crystal	space group	measured	functional	remark	calculated band gap [eV]
ThAc3PSe5	Pmn2_1	-	HSE	-	1.05
NaCl-type erbium bismuthide	-	-	r2SCAN+rVV10	4f levels left out	0.00
KF (potassium fluoride)	F-43m	KF (rock-salt, Fm-3m): band gap = 11.0 eV (approximate)	GGA-PBE	-	5.06
MoCsCl3	C2/c	-	r2SCAN+U	-	3.02
AgAsSe2	P2/c	AgAsSe2 (rocksalt (B1), Fm-3m): band gap = 0.9 eV	r²SCAN	-	0.62
SbF3 (antimony trifluoride)	R-3	SbF3 (Ama2): optical gap = 4.3 eV (UV-vis-NIR absorption edge)	DD-r2SCANH with spin-orbit coupling	-	8.28
TlBiS2 (thallium bismuth sulfide)	R-3m	band gap = 0.4 eV	GGA-PBE	-	0.50
Ge2SeS3	P222_1	-	HSE	-	3.17
Cu2BaGeSe4	P2/c	Cu2BaGeSe4 (trigonal, P31): band gap = 1.88 eV (single crystal)	r²SCAN	-	0.80
W3BP2	P-62m	-	GGA-PBE	-	0.00
IrLiTe2	R-3m	-	r²SCAN	-	0.68
Cs2RuPbH6	Fm-3m	-	HSE	-	1.50